DFT results

## KYCdSe₃ (space group Cmcm, no. 63)
r2SCAN+rVV10 results
V/N: 28.2 Å³/atom

## BaEr₂Se₄ (space group Pnma, no. 62)
r2SCAN+rVV10 results
V/N: 28.0 Å³/atom
measured: volume = 27.92 Å³/atom (100 K, diffraction)

## CuAsTe (space group Pnma, no. 62)
r2SCAN results
V/N: 24.7 Å³/atom

## CsMgMnBr₅ (space group C2/c, no. 15)
r2SCAN+U+rVV10 results
V/N: 33.1 Å³/atom

## Y[B(OH)4](SO4)·2H2O (space group P-1)
r2SCAN+rVV10 results
V/N: 9.2 Å³/atom

## Sr₂CrO₃Cl (space group P4/nmm, no. 129)
r2SCAN+U results
V/N: 15.6 Å³/atom

## Sr₃MgPt₃ (space group Cmcm, no. 63)
r2SCAN results
V/N: 25.4 Å³/atom

## YPdP (space group P2₁/m, no. 11)
r2SCAN results
V/N: 17.9 Å³/atom

## Rb₂Ag₂ZrTeS₃ (space group P1, no. 1)
r2SCAN+rVV10 results
V/N: 28.8 Å³/atom

## CuZnP (space group R3m)
r2SCAN results
V/N: 16.1 Å³/atom

## FrReF₈ (space group P4/nmm, no. 129)
r2SCAN results
V/N: 16.6 Å³/atom

## AgPd₂Te₆ (space group C2/m, no. 12)
r2SCAN+rVV10 results
V/N: 27.8 Å³/atom

## Zr₄InC₂Te (space group P6̄m2, no. 187)
r2SCAN results
V/N: 18.3 Å³/atom

## Ru₂NbGa (space group P4/mmm, no. 123)
r2SCAN results
V/N: 14.7 Å³/atom

## RbSr₂NbO₅ (space group Immm, no. 71)
r2SCAN results
V/N: 16.1 Å³/atom

## LaInS₃ (space group P2₁/m, no. 11)
r2SCAN results
V/N: 24.0 Å³/atom